First-principles data

1. (1 0 0) Au3Ge2 surface (P-1), t_film = 9.8 Å: DFT-r2SCAN work function 4.67 eV
2. Sc2In3 (P4/m): DFT (LDA) density of states within about 0.2 eV of the Fermi level 0.742 states/eV per atom
3. Zr3IrNi2Zn3 (P-62m), (10-10) surface, 6.1 Å film: DFT-PBEsol surface energy 2.25 J/m²
4. (1 0 0) BaCu2P2 surface (P4/nmm), t_film = 6.3 Å: EV93 work function 3.26 eV
5. Ta2Ni3 (P4/nmm): optPBE-vdW (remark: doubtful: it includes the strain energy of another functional's geometry) formation energy -0.30 eV per atom
6. (1 1 0) Co3Pt4Cu surface (P4/mmm), t_film = 7.6 Å: r2SCAN+rVV10 density of states within about 0.2 eV of the Fermi level 0.820 states/eV per atom, spin polarisation near the Fermi level -48.18 %, largest spin moment on one atom 2.271 μB
7. (1 0 0) BaRhGe3 surface (I4mm), t_film = 4.5 Å: DFT-r2SCAN calculated band gap 0.00 eV
8. (0 1 0) HfTiGe4 surface (Amm2), t_film = 7.4 Å: AM05 density of states within about 0.2 eV of the Fermi level 0.701 states/eV per atom
9. RuPd5GeSi2 (Amm2), neutral Si vacancy, 36-atom cell: HSE12s density of states within about 0.4 eV of the Fermi level 0.365 states/eV per atom
10. Rb2Na2Mg3CdBi4 (Fmm2): DFT-PBEsol transverse speed of sound in a polycrystal 1.339 km/s, elastic Debye temperature 138.4 K
11. Sr2SiS4 (P21/m): LAK calculated widest gap near the Fermi level 3.600 eV, calculated gap between filled and empty levels 3.600 eV [experimental value: optical gap 4.35 eV (roughly, the onset of absorption, at an unstated temperature, by diffuse reflectance, on a powder)]
12. InGa2Sb3 (Cmc21): DFT-HSE06 calculated smallest direct gap 0.446 eV
13. Cu2GeTe3 (Cc), Pb_Ge, substitution level 1/6: WC density of states within about 0.4 eV of the Fermi level 0.303 states/eV per atom
14. CuAlSTe (I212121): DFT-HSE06 calculated widest gap near the Fermi level 1.796 eV, calculated gap between filled and empty levels 1.796 eV
15. ScSCl (Pmmn), sheet, 3 layers: r2SCAN+D3(BJ) (remark: doubtful) mean electron effective mass 1.36 electron masses
16. (0 0 1) V2Al3 surface (P4132), t_film = 11.6 Å: HSEsol calculated band gap 0.00 eV